Computed values

half-Heusler SnCuMg, compare: mixture | RPBE against the same mixture | RPBE energy relative to the mixture of competing phases: -36 meV atom⁻¹
monoclinic ordered Na1.5Li0.5BeF4 in C2/c | r2SCAN | E_form: -3.27 eV atom⁻¹
rhombohedral Mg4CaSiSb2 in R-3m | r2SCAN | E_form: -0.63 eV atom⁻¹
cubic MgLi2Sb in Fm-3m | r2SCAN | density: 3.44 g/cm3 | energy relative to the most stable decomposition products: 215 meV atom⁻¹ | E_coh: 2.27 eV atom⁻¹ | density of states at the Fermi energy: 0.27 per eV per atom
monoclinic GeOsS in P2/m | r2SCAN | total magnetic moment per atom: 0.00 μB/atom
cubic VNa3O4 in P-43m | r2SCAN (remark: without LO-TO splitting) | ω_max(Γ): 832 1/cm
orthorhombic La3GeN in Pnma | r2SCAN | v_F (rms): 2.34 10⁵ m/s
rhombohedral SmRbSe2 in R-3m, carriers: both | a thermal average over PBEsol's bands (fitted to HSE06's) | conduction-band conductivity mass m*_σ based on HSE06 band energies: 0.533 m0 | hole transport effective mass m*_σ from HSE06 bands: 0.734 m0
hexagonal ScSb in P6_3/mmc | phonons alone in PBEsol, at 300 K | electronic mean free path ℓ at room temperature: 22.4 nm
monoclinic Sn3P4 in P2_1/c | r2SCAN | total magnetic moment per atom: 0.00 μB/atom
triclinic HfSeS2 in P-1 | derived from a calculation of effective masses (r2SCAN on HSE06+D3's structure, without spin-orbit coupling) | r2SCAN conduction-band effective mass along the lightest intralayer direction: 0.08 m0 | in-plane electron effective mass anisotropy m*_max/m*_min (r2SCAN): 149.7
NaBP2O7 in Aem2 | r2SCAN+rVV10 | ε(0): 4.0
rhombohedral ordered Ge2TeI0.5Br1.5 in R3m | r2SCAN+rVV10 | E_form: -0.27 eV atom⁻¹
orthorhombic BeLiB2 in Cmcm | r2SCAN+rVV10 | E_form: 0.04 eV atom⁻¹
hexagonal Cd2Yb in P6/mmm | r2SCAN | total magnetic moment per atom: 0.00 μB/atom
RbCaI3 in Cmcm | r2SCAN | E_form: -1.82 eV atom⁻¹
cinnabar (HgS) in P3_121 | HSE06 | calculated electronic band gap: 2.21 eV; vs expt.: band gap = 2.0 eV
monoclinic ordered InSe0.5S0.5 in C2/c | r2SCAN+rVV10 | effective mass of electrons: 0.32 m0
orthorhombic AlCoYSi in Cmcm, wavelength: 633, thickness: 10 | PBEsol, from the optical spectrum | free-carrier plasma energy: 4.49 eV
orthorhombic GaTeCl in Cmc2_1 | r2SCAN+rVV10 | energy relative to the most stable decomposition products: -51 meV atom⁻¹
tetragonal Mn2KAsSe in I4mm | HSE06 | calculated electronic band gap: 1.65 eV
Rb4KBi2 in R-3m | HSE06 | calculated electronic band gap: 0.11 eV
orthorhombic AuYbSi in Imm2 | r2SCAN | resistivity ρ at 300 K: 22.2 uOhm cm
chalcopyrite CdGeP2 | DD-r2SCANH with spin-orbit coupling | calculated electronic band gap: 1.70 eV; vs expt.: band gap = 1.7 eV (single crystal, absorption edge and electroreflectance)
NbVO5 in P4/n, temperature: 600 | Boltzmann equation in PET-MAD, on a structure that the potential relaxed and DFT didn't | average lattice thermal conductivity at 600 K from the Boltzmann transport equation with a machine-learned potential: 2.74 W/m·K | maximum directional lattice thermal conductivity κ_lat at T = 600 K (BTE with MLIP force constants): 3.22 W/m·K | min. principal κ_L (600 K, BTE, MLIP): 1.77 W/m·K | κ_L anisotropy (max/min) at 600 K from the phonon BTE with an ML potential: 1.82 | isotropic average of κ_l at 600 K in the absence of isotopic disorder (MLFF-based Boltzmann transport calculation): 2.74 W/m·K | mean frequency-normalised phonon linewidth at 600 K from MLIP-based Boltzmann transport: 5.7 %
orthorhombic SnCdP2 in Pna2_1 | r2SCAN | effective mass of electrons: 0.09 m0; vs expt.: SnCdP2 (chalcopyrite, I-42d): electron mass = 0.036 m_e (300 K)
KMgH3 in Pm-3m | HSE06 | total magnetic moment per atom: 0.00 μB/atom
cubic VTi3C4 in Pm-3m | r2SCAN | total magnetic moment per atom: 0.00 μB/atom
hexagonal ordered NbAs0.5P0.5 in P-6m2 | PBEsol | minimum eigenvalue of the electron-phonon resistivity tensor ρ_e-ph at room temperature: 13.46 uOhm cm | electrical resistivity anisotropy ratio (max/min): 2.72 | resistivity due to phonon scattering at 77 K, calculated with Ziman's formula: 2.26 uOhm cm | temperature coefficient of the phonon-limited resistivity at room temperature: 0.40 % per K | electron mean free time in the Drude model at room temperature: 49.1 fs | DFT-PBEsol intraband plasma frequency: 2.07 eV
NaCl-type ZnSe | r2SCAN, for the best-conducting or the mean polarisation | photon energy at which the interband ε_2 reaches 1 for the best-conducting or the mean polarization: 2.31 eV | lowest plasmon energy (best-conducting or mean polarization): 0.71 eV
RbSiF5 in R32 | r2SCAN | E_form: -3.41 eV atom⁻¹
trigonal Pd2CeLiP2 in P-3m1 | r2SCAN | density: 7.12 g/cm3 | energy relative to the most stable decomposition products: 13 meV atom⁻¹ | E_coh: 4.46 eV atom⁻¹ | density of states at the Fermi energy: 0.71 per eV per atom